Relaxed structures from a DFT study of interstitial Ru in PbS (Fm-3m)

They can include metastable forms and reference structures, such as a clean host or a free molecule. Learned potentials proposed many of the starting structures, and made any amorphous part.

A periodic cell (Pb64RuS64, charge +1, atomic moments summing to 0.9 μB), relaxed in r2SCAN+rVV10:
129
Lattice="-11.8838 0 11.8838 0 11.8838 11.8838 -11.8838 11.8838 0" pbc="T T T"
Pb -2.977 2.96 0.04
Pb -5.947 5.923 0.045
S -3.118 2.925 2.984
Pb -0.008 2.966 2.97
S -5.958 5.819 3.023
Pb -11.863 8.915 2.966
S -8.892 8.901 2.972
Pb -5.936 8.878 2.972
S -11.874 11.891 2.975
Ru -4.084 4.737 4.45
S -5.655 3.185 5.748
Pb -8.904 2.987 5.929
S -9.061 5.93 5.949
S -11.844 8.925 5.937
Pb -8.918 8.933 5.941
S -5.898 8.991 5.925
Pb -17.797 11.873 5.929
Pb -11.832 11.851 5.94
S -8.917 11.871 5.942
S -11.76 14.866 5.928
Pb -6.095 6.08 6.03
S -14.865 11.768 5.95
Pb -11.879 17.823 5.953
S -2.989 5.984 6.133
Pb -14.648 14.665 6.069
Pb -11.863 2.96 8.922
S -8.906 2.975 8.905
Pb -5.905 2.99 8.886
S -11.881 5.94 8.913
Pb -8.919 5.936 8.919
Pb -17.821 8.913 8.924
S -14.838 8.9 8.913
Pb -11.856 8.921 8.912
S -8.896 8.912 8.906
Pb -5.921 8.936 8.926
S -2.956 8.911 8.908
Pb -20.774 11.89 8.904
S -17.805 11.877 8.917
Pb -14.846 11.863 8.93
S -11.869 11.882 8.912
Pb -8.897 11.882 8.915
S -5.93 11.876 8.921
Pb -11.833 14.86 8.936
S -8.908 14.851 8.914
S -11.87 17.823 8.907
S -5.938 5.936 8.992
S -14.847 14.843 8.962
Pb -14.864 17.816 8.964
Pb -11.804 5.945 11.827
Pb -14.837 8.98 11.823
S -5.936 14.849 11.787
S -17.805 14.851 11.782
S -11.872 2.966 11.883
S -8.896 5.939 11.891
Pb -20.781 8.907 11.886
S -17.811 8.905 11.88
S -11.864 8.915 11.876
Pb -8.893 8.922 11.869
S -5.924 8.912 11.866
Pb -23.756 11.882 11.885
S -20.787 11.879 11.882
Pb -17.825 11.871 11.876
S -14.842 11.878 11.892
Pb -11.857 11.886 11.872
S -8.902 11.88 11.883
Pb -5.932 11.862 11.861
S -2.966 11.878 11.889
Pb -20.788 14.841 11.878
Pb -14.847 14.857 11.896
S -11.868 14.855 11.866
Pb -8.917 14.851 11.866
Pb -17.814 17.814 11.892
Pb -11.871 17.829 11.89
S -8.898 17.816 11.893
Pb -14.838 20.801 11.884
S -11.873 20.788 11.887
S -14.817 5.955 12.018
S -14.848 17.811 11.998
Pb -14.588 6.198 14.645
S -11.903 5.968 14.831
S -14.815 8.871 14.829
S -8.896 8.899 14.849
Pb -20.783 11.882 14.849
Pb -17.829 14.838 14.848
Pb -6.024 14.77 14.766
Pb -11.796 8.982 14.851
S -17.814 11.827 14.856
S -5.944 11.782 14.86
Pb -14.849 11.941 14.861
S -11.88 11.884 14.854
Pb -8.911 11.874 14.86
Pb -2.988 11.877 14.864
S -14.915 14.804 14.87
S -9.016 14.837 14.852
S -20.849 14.852 14.856
Pb -11.878 14.858 14.853
Pb -20.731 17.825 14.86
S -17.863 17.766 14.897
Pb -14.841 17.826 14.861
S -11.898 17.819 14.854
Pb -8.905 17.799 14.871
Pb -17.808 20.788 14.855
S -14.847 20.753 14.859
Pb -14.836 8.911 17.836
S -11.853 8.912 17.823
Pb -17.802 11.887 17.815
S -14.858 11.897 17.833
Pb -11.864 11.876 17.837
S -8.914 11.883 17.819
Pb -20.761 14.858 17.825
S -17.751 14.896 17.756
S -11.761 14.858 17.812
S -20.819 17.82 17.836
Pb -17.832 17.811 17.845
Pb -11.9 17.822 17.826
Pb -20.787 20.798 17.838
Pb -14.843 20.776 17.827
S -17.795 20.883 17.818
Pb -14.847 14.842 17.853
S -14.925 17.792 17.936
Pb -14.84 11.888 20.796
S -11.868 11.881 20.798
S -14.852 14.848 20.796
Pb -17.8 14.865 20.79
Pb -20.784 17.829 20.798
S -17.821 17.819 20.825
Pb -14.861 17.816 20.758
Pb -23.753 20.792 20.797
S -20.781 20.796 20.795

A periodic cell (Pb64RuS64, charge +3, atomic moments summing to 0.8 μB), relaxed in r2SCAN+rVV10:
129
Lattice="-11.8838 0 11.8838 0 11.8838 11.8838 -11.8838 11.8838 0" pbc="T T T"
S -8.826 8.845 2.886
S -11.949 11.94 2.891
Pb -5.881 3.018 2.979
S -2.957 2.969 2.974
S -5.951 5.94 2.976
Pb -3.024 5.885 2.983
Pb -8.898 5.965 2.98
Pb -5.965 8.904 2.973
Pb -14.824 11.893 2.981
Pb -11.884 14.813 2.976
S -8.918 5.935 5.944
Pb -8.9 8.904 5.923
S -5.945 8.911 5.928
S -14.87 11.879 5.925
Pb -11.891 11.892 5.931
S -11.879 14.855 5.937
Pb -8.907 3.019 6.027
S -5.938 2.968 5.951
Pb -11.893 5.929 5.963
Pb -5.93 5.926 5.972
S -2.974 5.939 5.952
Pb -14.858 8.898 5.96
S -11.883 8.915 6.037
Pb -3.025 8.908 6.028
Pb -17.777 11.882 6.024
S -8.928 11.877 6.044
Pb -14.863 14.864 5.969
Pb -11.882 17.763 6.034
S -8.884 8.892 8.763
S -11.904 11.899 8.771
Pb -11.898 2.982 8.914
S -8.914 2.954 8.918
Pb -14.848 5.946 8.921
Pb -8.907 5.903 8.888
S -5.944 5.939 8.919
S -11.877 5.958 8.915
S -14.826 8.923 8.926
Pb -11.856 8.932 8.875
Pb -5.895 8.91 8.877
S -2.943 8.919 8.932
S -17.847 11.876 8.917
Pb -14.891 11.885 8.883
Pb -8.931 11.865 8.881
S -5.967 11.87 8.914
S -8.918 14.834 8.913
Pb -17.811 14.866 8.925
S -14.851 14.857 8.918
Pb -11.88 14.893 8.882
Pb -5.94 14.852 8.921
Pb -14.865 17.815 8.926
S -11.883 17.839 8.921
Pb -20.788 11.889 8.962
Pb -11.879 20.791 8.97
Pb -8.722 8.752 11.66
Pb -12.061 12.058 11.671
S -11.875 3.07 11.898
S -8.929 5.844 11.886
S -14.864 5.948 11.899
Pb -11.871 5.953 11.89
Pb -20.775 8.9 11.872
S -17.703 8.909 11.888
Pb -14.837 8.924 11.886
S -5.809 8.912 11.867
S -20.897 11.816 11.931
Pb -17.845 11.88 11.894
S -14.988 11.88 11.864
Pb -5.958 11.873 11.886
S -3.105 11.886 11.886
Pb -20.795 14.848 11.893
Pb -8.917 14.847 11.886
S -5.937 14.849 11.898
S -17.815 14.854 11.898
Pb -14.887 14.89 11.892
S -11.869 14.956 11.878
S -8.924 17.721 11.902
Pb -17.793 17.791 11.894
S -14.869 17.822 11.899
Pb -11.88 17.835 11.895
Pb -14.836 20.801 11.889
S -11.792 20.863 11.918
S -11.607 9.141 12.146
S -9.199 11.642 12.165
Ru -10.427 10.365 13.846
S -8.815 8.832 14.64
S -11.971 11.959 14.658
Pb -20.779 11.896 14.849
Pb -14.895 11.879 14.838
Pb -11.876 14.896 14.842
Pb -20.794 17.787 14.847
Pb -17.772 20.796 14.833
S -11.899 6.022 14.878
S -14.746 8.903 14.893
S -17.899 11.87 14.851
S -6.021 11.884 14.87
S -20.791 14.788 14.852
S -14.837 14.844 14.854
S -8.893 14.778 14.87
Pb -17.817 14.855 14.874
S -17.838 17.83 14.855
Pb -14.855 17.818 14.874
S -11.882 17.888 14.852
S -14.774 20.802 14.859
Pb -11.889 20.78 14.854
Pb -12.097 8.678 15.181
Pb -8.694 12.098 15.154
Pb -17.814 11.897 17.848
S -14.856 11.882 17.809
Pb -11.901 11.902 17.849
S -17.825 14.849 17.832
S -11.881 14.845 17.829
Pb -20.775 14.861 17.847
Pb -14.853 14.858 17.833
S -20.8 17.831 17.834
Pb -17.818 17.82 17.836
S -14.854 17.829 17.832
Pb -20.771 20.776 17.848
S -17.835 20.792 17.819
S -11.908 8.894 17.894
S -8.91 11.894 17.906
S -11.896 11.885 20.726
S -20.776 20.786 20.723
Pb -14.866 11.904 20.795
S -14.854 14.858 20.799
Pb -20.774 17.813 20.799
S -17.824 17.818 20.8
Pb -17.805 20.775 20.794
Pb -11.904 11.901 23.751
Pb -14.868 14.874 23.753
Pb -17.808 17.809 23.756

A periodic cell (Pb27RuS27, charge +4, net moment 2 μB), relaxed in HSE06:
55
Lattice="8.9129 0 -8.9129 0 8.9129 -8.9129 8.9129 8.9129 0" pbc="T T T"
Pb 14.887 14.894 -17.815
S 11.794 12.256 -14.945
Pb 17.811 14.895 -14.895
S 8.883 8.944 -14.844
S 14.552 14.559 -14.557
Ru 13.369 12.866 -13.37
S 12.19 14.559 -12.179
S 9.068 5.934 -11.899
Pb 11.87 5.952 -11.875
S 11.901 8.835 -11.879
Pb 8.91 8.861 -11.887
S 5.967 9.147 -11.86
S 9.049 11.874 -11.879
Pb 8.926 14.896 -11.85
S 14.946 12.248 -11.793
Pb 6.105 6.207 -11.723
Pb 11.669 11.539 -11.671
S 11.913 5.922 -9.06
S 11.886 11.865 -9.046
Pb 5.955 2.975 -8.872
S 8.918 2.982 -8.909
Pb 8.911 5.946 -8.914
S 2.984 8.942 -8.944
Pb 5.939 8.862 -8.916
S 8.919 8.915 -8.908
Pb 11.872 8.855 -8.926
S 14.854 8.951 -8.867
Pb 8.911 11.863 -8.915
S 8.92 14.838 -8.908
Pb 11.845 14.892 -8.928
S 5.929 5.931 -8.764
S 5.947 11.872 -8.779
Pb 6.155 11.539 -6.156
S 2.805 6.107 -6.104
Pb 11.716 6.204 -6.109
Pb 8.862 2.975 -5.961
Pb 5.95 5.952 -5.958
Pb 2.888 8.892 -6.026
Pb 8.901 8.856 -5.954
S 11.876 9.144 -5.951
Pb 5.911 0.02 -5.932
S 5.869 2.878 -5.868
Pb 2.981 2.966 -5.931
S 8.761 5.925 -5.916
S 5.946 8.835 -5.926
S 8.779 11.867 -5.941
Pb 2.983 0.019 -3.002
S 3.046 2.878 -3.043
Pb 0.042 2.977 -2.96
Pb 5.926 2.972 -2.988
S 8.959 8.953 -2.974
Pb 6.01 8.889 -2.904
S 6.113 6.109 -2.805
Pb 2.951 2.974 -0.051
Pb 8.906 8.915 -0.007

A periodic cell (Pb27RuS27, charge +3, net moment 1 μB), relaxed in HSE06 with forces of up to 0.12 eV/Å left:
55
Lattice="8.9129 0 -8.9129 0 8.9129 -8.9129 8.9129 8.9129 0" pbc="T T T"
Pb 14.892 14.894 -17.81
S 11.752 12.226 -14.986
Pb 17.805 14.894 -14.9
S 8.884 8.925 -14.84
S 14.568 14.586 -14.572
Ru 13.371 12.874 -13.368
S 12.175 14.586 -12.164
S 9.082 5.939 -11.9
S 11.911 8.832 -11.883
Pb 8.916 8.863 -11.886
S 5.974 9.149 -11.854
S 9.065 11.868 -11.874
S 14.988 12.22 -11.753
Pb 8.929 14.897 -11.845
Pb 6.081 6.166 -11.747
Pb 11.694 11.565 -11.698
S 11.91 5.93 -9.075
S 11.882 11.859 -9.064
Pb 8.903 0.019 -8.923
Pb 5.937 2.982 -8.897
S 8.918 2.99 -8.909
Pb 8.911 5.92 -8.914
S 2.987 8.923 -8.943
Pb 5.939 8.862 -8.91
S 8.922 8.915 -8.905
Pb 11.867 8.855 -8.933
S 14.855 8.931 -8.864
Pb 8.911 11.859 -8.915
S 8.918 14.849 -8.909
Pb 11.84 14.891 -8.935
S 5.952 11.865 -8.762
S 5.927 5.937 -8.749
S 2.804 6.119 -6.106
Pb 11.738 6.162 -6.087
Pb 6.128 11.565 -6.132
Pb 2.89 8.911 -6.025
Pb 8.893 8.856 -5.959
S 11.872 9.144 -5.953
Pb 3.001 2.975 -5.912
Pb 8.892 2.983 -5.942
Pb 5.933 5.935 -5.939
S 8.747 5.932 -5.918
S 5.942 8.832 -5.918
Pb 14.819 8.935 -5.934
S 8.761 11.861 -5.946
S 5.844 2.885 -5.844
S 3.071 2.885 -3.068
Pb 0.016 2.982 -2.978
Pb 5.908 2.983 -3.006
Pb 2.976 5.935 -2.98
S 8.964 8.932 -2.973
Pb 11.894 8.935 -3.006
Pb 6.005 8.908 -2.907
S 6.114 6.123 -2.804
Pb 2.97 2.983 -0.022

A periodic cell (Pb27RuS27, charge +2), relaxed in HSE06 with forces of up to 0.11 eV/Å left:
55
Lattice="8.9129 0 -8.9129 0 8.9129 -8.9129 8.9129 8.9129 0" pbc="T T T"
S 12.174 11.732 -14.992
Pb 14.88 17.792 -14.904
S 8.943 8.92 -14.829
S 14.674 14.58 -14.666
Ru 12.91 13.379 -13.351
S 14.672 12.166 -12.058
S 9.124 5.932 -11.862
Pb 3.005 8.912 -11.91
Pb 8.86 8.898 -11.91
S 5.975 9.107 -11.871
S 11.889 9.104 -11.87
Pb 6.086 6.029 -11.845
S 8.857 11.868 -11.826
Pb 11.581 11.729 -11.713
S 12.136 15.035 -11.743
S 11.871 11.879 -9.065
Pb 8.837 5.936 -8.958
S 5.944 11.869 -9.031
Pb 11.894 14.865 -8.957
S 8.921 2.972 -8.89
S 3.003 8.911 -8.901
Pb 5.918 8.917 -8.941
S 8.937 8.911 -8.889
Pb 11.857 8.909 -8.927
S 14.873 8.892 -8.885
Pb 3.005 11.873 -8.889
Pb 8.857 11.875 -8.909
Pb 14.893 11.864 -8.936
S 8.948 14.848 -8.87
S 5.96 5.903 -8.771
S 11.891 5.94 -8.755
S 6.086 2.79 -6.054
Pb 11.58 6.082 -6.121
Pb 8.893 2.911 -6.007
Pb 5.912 5.903 -5.963
Pb 3.014 8.918 -5.967
Pb 8.855 8.912 -5.97
Pb 6.085 11.778 -6.011
Pb 8.903 14.83 -5.971
Pb 2.965 3.008 -5.909
S 8.861 5.986 -5.926
S 5.961 8.712 -5.905
S 11.873 8.719 -5.93
S 9.109 11.908 -5.904
S 2.915 5.827 -5.84
S 2.937 3.092 -3.058
Pb 0.04 2.987 -2.993
Pb 5.932 2.985 -2.981
Pb 2.969 5.917 -3.034
Pb 8.878 5.986 -2.957
Pb 5.974 8.94 -2.975
S 8.96 8.923 -2.952
S 6.083 6.126 -2.834
Pb 5.955 5.961 -0.016
Pb 8.907 8.908 -0.023

A periodic cell (Pb27RuS27, charge +1, net moment 1 μB), relaxed in HSE06:
55
Lattice="8.9129 0 -8.9129 0 8.9129 -8.9129 8.9129 8.9129 0" pbc="T T T"
S 12.04 11.948 -14.927
Pb 14.838 17.788 -14.859
S 8.943 8.902 -14.847
S 14.561 14.614 -14.587
Ru 12.99 13.374 -13.062
S 14.915 11.991 -12.018
S 9.092 5.927 -11.906
Pb 8.872 8.864 -11.904
S 5.968 9.032 -11.897
S 11.88 9.103 -11.856
Pb 8.931 14.856 -11.877
S 11.94 15.111 -11.859
S 8.955 11.836 -11.83
Pb 6.107 5.993 -11.749
Pb 11.614 11.69 -11.624
S 11.952 5.93 -9.047
S 11.851 11.836 -8.968
S 5.937 11.857 -9.026
S 8.902 2.959 -8.888
Pb 8.879 5.918 -8.916
S 2.995 8.899 -8.902
Pb 5.929 8.896 -8.911
S 8.925 8.891 -8.898
Pb 11.881 8.873 -8.9
S 14.877 8.905 -8.924
Pb 14.9 11.836 -8.921
Pb 3.013 11.889 -8.914
Pb 8.861 11.854 -8.874
S 8.971 14.835 -8.934
Pb 11.856 14.862 -8.943
Pb 8.915 17.804 -8.935
S 5.986 5.91 -8.79
Pb 11.697 6.024 -6.156
S 6.047 2.788 -6.035
Pb 8.906 2.921 -5.994
Pb 0.046 5.942 -5.965
Pb 5.931 5.91 -5.953
S 8.787 5.913 -5.95
S 2.827 6.007 -6.004
Pb 2.967 8.943 -5.992
Pb 8.877 8.895 -5.953
S 11.912 8.989 -5.952
Pb 5.997 11.822 -5.997
Pb 2.969 2.987 -5.928
S 5.962 8.76 -5.946
S 9.04 11.862 -5.924
Pb 2.994 0.047 -3.016
Pb 5.923 2.986 -2.984
S 3.046 3.135 -3.042
Pb 2.999 5.944 -3.017
Pb 5.981 8.936 -2.977
S 8.929 8.902 -2.969
Pb 8.902 11.888 -3.014
S 6.057 6.04 -2.821
Pb 5.949 5.946 -0.048

A periodic cell (Pb27RuS27, net moment 2 μB), relaxed in HSE06:
55
Lattice="8.9129 0 -8.9129 0 8.9129 -8.9129 8.9129 8.9129 0" pbc="T T T"
Pb 8.925 8.827 -17.691
S 11.79 11.864 -14.954
S 14.728 14.907 -14.967
S 8.823 8.899 -14.888
Pb 14.829 11.934 -14.875
Pb 17.801 14.862 -14.867
Pb 8.924 11.878 -14.788
Ru 16.881 12.817 -12.825
S 5.898 8.908 -11.961
S 14.89 11.853 -11.954
S 11.838 14.853 -11.95
S 8.916 5.866 -11.869
Pb 3.097 8.831 -11.865
S 11.828 8.886 -11.938
Pb 6.004 11.882 -11.866
Pb 14.839 14.864 -11.903
Pb 8.962 8.88 -11.829
S 8.975 11.79 -11.819
Pb 11.885 11.86 -11.825
Pb 8.944 14.801 -11.849
S 5.874 5.94 -8.986
S 11.811 5.88 -8.974
S 2.911 8.846 -8.961
S 8.848 8.881 -8.959
S 14.79 8.882 -8.98
S 11.781 11.832 -9.004
S 5.831 11.866 -8.997
Pb 5.949 2.984 -8.873
Pb 2.996 5.942 -8.882
Pb 8.892 5.911 -8.87
Pb 14.827 5.956 -8.919
Pb 5.97 8.895 -8.87
Pb 11.905 8.88 -8.884
Pb 8.966 11.86 -8.907
S 8.834 14.847 -8.95
Pb 3.059 11.858 -8.819
S 8.711 2.978 -8.664
S 5.853 2.976 -6.019
S 2.887 5.936 -5.997
S 8.826 5.949 -5.953
Pb 11.869 5.956 -5.964
S 5.867 8.898 -6.005
S 11.806 8.879 -5.994
Pb 5.931 0.027 -5.947
Pb 3.003 2.984 -5.927
Pb 5.95 5.942 -5.928
Pb 3.007 8.895 -5.91
Pb 8.914 8.892 -5.882
S 8.829 11.844 -5.902
S 3.219 2.986 -3.163
Pb 3.007 5.91 -2.986
S 5.918 5.957 -3.047
S 8.83 8.71 -3.041
Pb 5.995 8.895 -2.963
Pb 0.582 2.46 -2.387

A periodic cell (Pb27RuS27), relaxed in HSE06:
55
Lattice="8.9129 0 -8.9129 0 8.9129 -8.9129 8.9129 8.9129 0" pbc="T T T"
Pb 8.908 8.849 -17.734
S 11.726 11.857 -14.951
S 8.793 8.737 -14.886
S 14.678 14.917 -14.941
Pb 8.902 11.842 -14.8
Pb 14.849 11.964 -14.808
Ru 17.108 12.905 -13.168
S 15.235 12.068 -11.982
Pb 5.996 5.913 -11.904
S 11.81 8.906 -11.933
S 5.889 9.022 -11.939
S 9.116 11.74 -11.864
Pb 6.028 11.895 -11.857
Pb 8.943 14.77 -11.87
S 11.793 14.877 -11.94
Pb 3.102 8.84 -11.846
Pb 8.952 8.845 -11.815
Pb 11.877 11.845 -11.827
S 8.824 5.775 -11.703
S 11.811 5.897 -8.979
S 2.886 8.859 -8.963
S 8.831 8.901 -8.961
S 14.771 8.899 -8.963
S 11.753 11.848 -8.995
S 5.813 11.884 -8.999
Pb 5.948 3.003 -8.889
Pb 3.013 5.94 -8.896
Pb 8.873 5.877 -8.878
S 5.862 5.972 -8.907
Pb 14.78 5.967 -8.907
Pb 5.969 8.913 -8.851
Pb 11.898 8.902 -8.871
Pb 8.924 11.843 -8.897
Pb 3.038 11.87 -8.833
S 8.82 14.847 -8.806
S 8.699 2.981 -8.731
S 5.807 2.968 -6.056
Pb 0.041 6.024 -6.05
S 2.865 5.943 -6.014
S 5.847 8.891 -5.977
S 11.782 8.876 -5.984
S 8.832 11.542 -5.998
Pb 2.99 3 -5.93
Pb 5.922 5.928 -5.912
Pb 11.864 5.948 -5.94
Pb 8.914 8.768 -5.879
Pb 3.032 8.927 -5.906
Pb 14.807 8.938 -5.935
S 8.778 5.74 -5.813
S 3.278 3.049 -3.142
Pb 3.01 5.942 -2.969
S 5.855 6.093 -2.992
S 8.802 8.685 -3.029
Pb 5.993 8.927 -2.951
Pb 0.566 2.519 -2.514

A periodic cell (Pb27RuS27, charge +1, net moment 3 μB), relaxed in HSE06:
55
Lattice="8.9129 0 -8.9129 0 8.9129 -8.9129 8.9129 8.9129 0" pbc="T T T"
S 11.975 11.95 -14.883
S 8.957 8.923 -14.83
S 14.791 14.707 -14.744
Ru 13.065 13.131 -13.046
S 8.999 5.973 -11.872
Pb 8.855 8.875 -11.924
S 5.987 9.012 -11.869
S 14.895 11.969 -11.923
S 11.939 14.933 -11.884
Pb 6.093 6.095 -11.843
S 11.911 8.852 -11.834
S 8.859 11.9 -11.842
Pb 11.554 11.544 -11.574
S 11.923 5.967 -8.964
S 5.97 11.897 -8.975
S 8.931 2.982 -8.886
Pb 8.887 5.936 -8.924
S 5.98 5.952 -8.867
S 3.013 8.926 -8.886
Pb 5.912 8.908 -8.935
S 8.951 8.916 -8.883
Pb 11.853 8.856 -8.902
S 14.899 8.925 -8.903
Pb 8.846 11.877 -8.888
S 11.897 11.893 -8.863
Pb 14.856 11.878 -8.94
S 8.952 14.862 -8.905
Pb 11.868 14.851 -8.948
Pb 11.813 6.068 -6.108
Pb 6.035 11.819 -6.083
S 6.013 2.884 -5.977
Pb 8.903 2.961 -5.982
Pb 5.939 5.94 -5.986
S 2.951 6.001 -5.956
Pb 2.949 8.906 -5.992
Pb 8.871 8.892 -5.982
Pb 14.85 8.921 -6.002
Pb 8.905 14.865 -5.991
S 8.9 5.954 -5.933
S 5.987 8.819 -5.933
S 11.932 8.991 -5.932
S 8.999 11.899 -5.933
Pb 11.865 11.887 -5.938
S 2.988 2.99 -2.97
Pb 5.906 2.984 -3.005
Pb 2.98 5.914 -3.024
Pb 8.91 5.945 -2.995
Pb 5.934 8.913 -3.011
Pb 11.855 8.918 -3.019
Pb 8.908 11.887 -3.014
S 5.996 6.021 -2.917
S 8.944 8.931 -2.946
Pb 2.966 2.972 -0.031
Pb 5.953 5.963 -0.041
Pb 8.892 8.919 -0.043

A periodic cell (Pb27RuS27, charge +3, net moment 3 μB), relaxed in HSE06 with forces of up to 0.14 eV/Å left:
55
Lattice="8.9129 0 -8.9129 0 8.9129 -8.9129 8.9129 8.9129 0" pbc="T T T"
Pb 14.877 14.894 -17.803
S 11.808 12.231 -14.933
Pb 17.798 14.892 -14.884
S 8.899 8.925 -14.843
S 14.654 14.676 -14.653
Ru 13.367 12.885 -13.365
S 12.086 14.691 -12.074
S 9.037 5.922 -11.894
S 11.884 8.821 -11.868
Pb 8.904 8.854 -11.891
S 5.95 9.142 -11.876
S 8.959 11.874 -11.882
Pb 8.937 14.896 -11.861
Pb 6.066 6.198 -11.76
S 14.936 12.224 -11.803
Pb 11.646 11.568 -11.647
S 11.905 5.915 -9.026
S 11.889 11.867 -8.955
Pb 5.957 2.97 -8.858
S 8.918 2.982 -8.909
Pb 8.91 5.938 -8.915
Pb 11.872 8.848 -8.92
S 2.984 8.922 -8.93
Pb 5.935 8.855 -8.921
S 8.92 8.919 -8.906
S 14.856 8.928 -8.883
S 5.943 11.874 -8.874
Pb 8.909 11.875 -8.916
S 8.92 14.845 -8.908
Pb 11.856 14.891 -8.945
S 5.933 5.92 -8.794
Pb 6.18 11.569 -6.179
S 2.858 6.094 -6.051
Pb 11.753 6.196 -6.071
Pb 8.851 2.971 -5.963
Pb 8.905 8.848 -5.954
Pb 2.907 8.878 -6.007
S 5.9 2.911 -5.899
Pb 2.965 2.985 -5.948
Pb 5.936 5.933 -5.942
S 8.796 5.917 -5.922
S 5.96 8.815 -5.94
Pb 14.834 8.893 -5.942
S 11.892 9.139 -5.938
S 8.879 11.871 -5.938
S 3.018 2.918 -3.015
Pb 0.056 2.972 -2.958
Pb 5.94 2.992 -2.974
Pb 2.973 5.934 -2.976
S 8.942 8.93 -2.972
Pb 11.886 8.892 -2.992
S 6.06 6.094 -2.855
Pb 5.988 8.877 -2.925
Pb 2.951 2.97 -0.064
Pb 8.903 8.904 -0.01

A periodic cell (Pb27RuS27, charge +4, net moment 2 μB), relaxed in DD-RSH-CAM with forces of up to 0.14 eV/Å left:
55
Lattice="8.9129 0 -8.9129 0 8.9129 -8.9129 8.9129 8.9129 0" pbc="T T T"
Pb 14.892 14.891 -17.804
S 11.789 12.244 -14.949
Pb 17.802 14.893 -14.898
S 8.882 8.944 -14.841
S 14.562 14.564 -14.566
Ru 13.369 12.875 -13.369
S 12.182 14.565 -12.169
S 9.07 5.933 -11.902
S 11.905 8.824 -11.885
Pb 8.913 8.864 -11.887
S 5.967 9.152 -11.859
S 9.032 11.88 -11.882
S 14.951 12.239 -11.789
Pb 8.937 14.894 -11.845
Pb 6.109 6.204 -11.72
Pb 11.668 11.54 -11.671
S 11.916 5.92 -9.062
S 11.889 11.87 -9.03
Pb 5.956 2.973 -8.874
S 8.917 2.985 -8.909
Pb 8.91 5.948 -8.915
S 2.987 8.941 -8.945
Pb 5.938 8.864 -8.913
S 8.919 8.919 -8.908
Pb 11.871 8.859 -8.93
S 14.85 8.952 -8.865
Pb 8.911 11.868 -8.915
S 8.921 14.837 -8.908
Pb 11.842 14.89 -8.937
S 5.926 5.93 -8.763
S 5.944 11.878 -8.795
Pb 6.156 11.541 -6.157
S 2.805 6.105 -6.103
Pb 11.714 6.198 -6.111
Pb 8.864 2.969 -5.962
Pb 2.891 8.901 -6.024
Pb 8.896 8.86 -5.955
S 11.874 9.149 -5.952
S 5.869 2.879 -5.87
Pb 2.977 2.981 -5.935
Pb 5.936 5.946 -5.948
S 8.758 5.923 -5.913
S 5.941 8.825 -5.923
Pb 14.827 8.918 -5.93
S 8.795 11.872 -5.939
S 3.044 2.879 -3.043
Pb 0.04 2.974 -2.958
Pb 5.93 2.982 -2.984
Pb 2.968 5.945 -2.976
Pb 11.897 8.919 -2.998
S 8.961 8.954 -2.977
Pb 6.006 8.902 -2.909
S 6.112 6.107 -2.807
Pb 2.95 2.967 -0.049
Pb 8.908 8.911 -0.006

A periodic cell (Pb27RuS27, charge +3, net moment 1 μB), relaxed in DD-RSH-CAM:
55
Lattice="8.9129 0 -8.9129 0 8.9129 -8.9129 8.9129 8.9129 0" pbc="T T T"
Pb 14.882 14.883 -17.807
S 11.76 12.225 -14.978
Pb 17.805 14.886 -14.888
S 8.878 8.927 -14.844
S 14.565 14.573 -14.565
Ru 13.371 12.877 -13.368
S 12.181 14.573 -12.166
S 9.075 5.945 -11.895
Pb 8.915 8.863 -11.89
S 11.912 8.853 -11.888
S 9.066 11.868 -11.866
Pb 8.933 14.885 -11.856
Pb 14.913 8.917 -11.825
S 5.981 9.135 -11.847
S 14.979 12.223 -11.761
Pb 6.095 6.16 -11.734
Pb 11.696 11.574 -11.7
S 11.906 5.934 -9.068
S 11.874 11.859 -9.064
Pb 8.907 0.018 -8.919
Pb 5.933 2.986 -8.892
S 8.916 2.991 -8.91
Pb 8.91 5.922 -8.916
S 2.984 8.924 -8.948
Pb 5.937 8.863 -8.911
S 8.921 8.912 -8.906
Pb 11.87 8.859 -8.936
S 14.859 8.932 -8.858
Pb 8.912 11.859 -8.915
S 8.918 14.85 -8.91
Pb 11.852 14.882 -8.935
S 5.932 5.943 -8.756
S 5.96 11.866 -8.761
S 2.814 6.107 -6.095
Pb 11.728 6.151 -6.097
Pb 6.127 11.575 -6.129
Pb 2.892 8.915 -6.023
Pb 8.891 8.86 -5.957
S 11.864 9.132 -5.962
S 8.761 11.862 -5.954
Pb 5.901 0.018 -5.92
Pb 2.995 2.966 -5.917
Pb 8.886 2.982 -5.939
Pb 5.932 5.945 -5.943
S 8.753 5.937 -5.923
S 5.936 8.854 -5.917
S 5.842 2.899 -5.844
S 3.071 2.899 -3.07
Pb 2.996 0.018 -3.012
Pb 0.021 2.987 -2.982
Pb 5.913 2.965 -3.001
Pb 2.971 5.945 -2.981
S 8.969 8.934 -2.968
S 6.103 6.109 -2.815
Pb 2.973 2.982 -0.029
